DFT results

## WMo2 in No. 164, (10-10) surface plane, 15.4 Å thin film
PBEsol results
calculated E_g: 0.0 eV

## wurtzite SiGe in No. 186, (10-10) surface plane, 6.8 Å thick hydrogen-passivated film
HSE06@PBE results
remark: doubtful: the k-mesh, or the interpolation on it, may be too coarse
calculated E_g: 1.7 eV
lab value: Si0.5Ge0.5 (alloy, amorphous): optical gap 1.45 eV (film, hydrogenated a-Si,Ge:H, about 50 at.% Ge, glow discharge, Tauc plot)

## Cs2AuCuO2 in No. 12
r²SCANh results
calculated E_g: 2.0 eV

## orthorhombic GeS, nanosheet, 2-layer slab
HSE06@PBE results
calculated E_g: 2.0 eV
lab value: GeS (Pnma): band gap 1.6 eV (nanostructure, 60 layers, absorption edge)